| crystal | symmetry | case | method | remark | result | measured |
|---|---|---|---|---|---|---|
| ZrTa2Nb3N6 | C2/m, No. 12 | external pressure of 12 GPa | rev-vdW-DF2 | - | density of states within about 0.4 eV of the Fermi energy 0.414 states/eV per atom | - |
| ordered Zr0.125Ti0.875Si | Amm2, No. 38 | - | GGA-PBEsol | - | density of states within about 0.4 eV of the Fermi energy 0.590 states/eV per atom | - |
| Cu6InAuS4 | R-3, No. 148 | biaxially strained by -1% in the (10-10) plane | GGA-PBEsol | doubtful | density of states within about 0.4 eV of the Fermi energy 0.224 states/eV per atom | - |
| kagome LuMn6Sn6 | - | biaxially strained by +2% in the (0001) plane | WC | - | density of states within about 0.4 eV of the Fermi energy 0.660 states/eV per atom; spin polarisation of the electronic states near the Fermi level -15.57 %; largest single-site spin moment (m_max) 2.424 μ_B | unstrained LuMn6Sn6 (P6/mmm): ordered moment = 2.15 μB (for Mn, 2 K, neutron diffraction) |
| Ti3P-type Ta3Si | - | - | GGA-PBEsol | - | density of states within about 0.4 eV of the Fermi energy 0.590 states/eV per atom | - |
| Sn3ZrPtS7 | I4mm, No. 107 | lattice parameters set to Pb3ZrPtS7 values | r²SCAN | doubtful | density of states within about 0.4 eV of the Fermi energy 0.234 states/eV per atom | - |
| TiMo2NbS8 | P3m1 | - | LDA (VWN) | - | density of states within about 0.4 eV of the Fermi energy 0.306 states/eV per atom | - |
| EuBi3 | P4/mmm, No. 123 | biaxially strained by +1.5% in the (001) plane | AM05+U | - | density of states within about 0.4 eV of the Fermi energy 0.546 states/eV per atom; largest single-site spin moment (m_max) 6.767 μ_B | - |
| TaW3O8 | Pmmm, No. 47 | -2.25% (100) biaxial strain, out-of-plane dimension fixed | revTPSS | - | density of states within about 0.4 eV of the Fermi energy 0.386 states/eV per atom | - |
| Ag5CuSn2 | Pm | -1% uniaxial strain along [010] | GGA-PBE | - | density of states within about 0.4 eV of the Fermi energy 0.261 states/eV per atom | - |
| GaB5N4Sb2 | Amm2, No. 38 | - | DFT-LDA | - | density of states within about 0.4 eV of the Fermi energy 0.317 states/eV per atom | - |
| Hf2Zr3VN6 | C2 | -3% uniaxial strain along [010] | GGA-PBE | - | density of states within about 0.4 eV of the Fermi energy 0.374 states/eV per atom | - |
| Ti4FeS8 | C2/m, No. 12 | - | LAK | - | density of states within about 0.4 eV of the Fermi energy 0.470 states/eV per atom | - |
| Ta3CN2 | Amm2 | - | GGA-PBE | - | density of states within about 0.4 eV of the Fermi energy 0.408 states/eV per atom; energy relative to the Imm2 ordering with 50% unlike pairs 13.32 meV per atom | - |
| Hf3Zr3SiC2N3 | Cm | +0.8% biaxial strain in the (001) plane | DFT-LDA | - | density of states within about 0.4 eV of the Fermi energy 0.283 states/eV per atom | - |
| pyrite-type palladium diselenide | - | biaxially strained by +3% in the (010) plane | r2SCAN+rVV10 | - | density of states within about 0.4 eV of the Fermi energy 0.553 states/eV per atom; strain energy 8.677 meV per atom; average of the two in-plane principal stresses (tension taken as positive) 2.553 GPa | - |